BiHP$_4$O$_{12}$ (space group P$\bar{1}$); r²SCAN; volume 12.7 Å³/atom [measured: volume 12.54 Å³/atom (diffraction)]
C10H6Ag2N10O6 (space group C2/c); r2SCAN+rVV10; volume 10.9 Å³/atom
C12H10Cu3I3N6 (space group P-1); r2SCAN+rVV10; volume 12.9 Å³/atom
ScTaGe (space group I4/mmm); r²SCAN; volume 18.9 Å³/atom
VTeSe (space group P$\bar{1}$); r2SCAN+rVV10; volume 23.5 Å³/atom
Hf$_2$TiIr$_2$In$_3$ (space group Amm2); r²SCAN; volume 19.0 Å³/atom
SrCrAmO$_4$ (space group I4mm); r2SCAN+U; volume 12.9 Å³/atom
YAmV2O8 (space group I-4m2); r²SCAN; volume 13.8 Å³/atom